First-principles data

Within r2SCAN meta-GGA, Ca1 Mo1 N2 [Pnma] (no spin) is found to have a volume per atom of 12 A^3/atom.
Within r2SCAN meta-GGA, B4 Dy1 Ir6 [P6/mmm] is found to have a volume per atom of 14 A^3/atom.
Bi7CrSi8O28 [P1] was studied in r2SCAN meta-GGA, where its volume per atom equals 13 A^3/atom.
Ba3 Ga1 N3 [P6_3/m] was studied in r2SCAN+rVV10, where its volume per atom equals 22 A^3/atom.
Hf1 Te4 [P4/mcc] was studied in r2SCAN+rVV10, where its volume per atom equals 31 A^3/atom.
Zn2SnGeN4 [Pc] was studied in r2SCAN meta-GGA, where its volume per atom equals 12 A^3/atom.
Within r2SCANh, chalcopyrite AgGaSe2 is found to have a volume per atom of 25 A^3/atom. When it is measured, the volume is 24.42 Å³/atom (diffraction).
Nd1 Se2 [P2_1/c] was studied in r2SCAN+rVV10, where its volume per atom equals 25 A^3/atom.
Within r2SCAN meta-GGA, Er1 Mo6 S8 [R-3] is found to have a volume per atom of 18 A^3/atom.
B1 Mg3 N3 [P6_3cm] was studied in r2SCAN meta-GGA, where its volume per atom equals 12 A^3/atom. In experiments on B1 Mg3 N3 (P63/mmc), the volume is 12.46 Å³/atom (diffraction).
Ga2GeTe [I-42d] was studied in r2SCAN meta-GGA, where its volume per atom equals 27 A^3/atom.
Bi16CrSn15O56 [P-1] was studied in r2SCAN meta-GGA, where its volume per atom equals 14 A^3/atom.
Within r2SCAN meta-GGA, Ni1 Si2 Ti2 [P4/mbm] is found to have a volume per atom of 14 A^3/atom.
Cu1 Hf2 Pt1 [P2_1/m] was studied in r2SCAN meta-GGA, where its volume per atom equals 18 A^3/atom.
Within DFT (PBEsol), Cu2MgSiTe4 [I-42m] is found to have a volume per atom of 27 A^3/atom.
beta-CdIn2Se4 [I-4] was studied in r2SCAN+rVV10, where its volume per atom equals 29 A^3/atom.